DFT results

Compound & Space group & System & Theory & Remark & Highest phonon wavenumber at q = 0 (without LO–TO splitting) [cm-1] & experimental value \\
\hline
orthorhombic TaCrN$_2$ & Imm2 & - & PET-OMat-S (machine-learned potential) & without LO-TO splitting & 672 & - \\
tetragonal WGeSi & I4mm & at p = 3 GPa & PBEsol & without LO-TO splitting & 376 & - \\
cubic RuCuAl & F$\bar{4}$3m & - & r2SCAN & without LO-TO splitting & 283 & - \\
SnZr2SiO8 & Cmm2 & - & rigid-ion Morse (force field) & without LO-TO splitting & 970 & - \\
trigonal Al$_2$B$_2$N$_3$Sb & P3m1 & - & PET-OMat-S (machine-learned potential) & without LO-TO splitting & 963 & - \\
In2Ga3AlN6 & Cm & - & SevenNet-l3i5 (machine-learned potential) & without LO-TO splitting & 686 & - \\
TiTaNb2Ru4 & Amm2 & - & MACE-MPA-0 (machine-learned potential) & without LO-TO splitting & 236 & - \\
L12 Pt$_3$Ag & Pm$\bar{3}$m & +1% isotropic strain within the (110) plane & PET-OMat-S (machine-learned potential) & without LO-TO splitting & 188 & - \\
hexagonal Al$_3$Ir & P6$_3$/mmc & - & PET-OMAD-S (machine-learned potential) & without LO-TO splitting & 416 & - \\
wurtzite gallium nitride & P6$_3$mc & -1.5% isotropic strain within the (0001) plane & r²SCAN+D3(BJ)-ATM & without LO-TO splitting & 716 & unstrained GaN (P63mc): highest zone-centre phonon 692 cm⁻¹ (300 K, inelastic x-ray scattering) \\
orthorhombic HfNbGa$_4$ & Pmmm & - & PET-OMat-S (machine-learned potential) & without LO-TO splitting & 249 & - \\
hcp copper & - & +3% isotropic strain within the (11$\bar{2}$0) plane & MEAM (force field) & without LO-TO splitting & 184 & - \\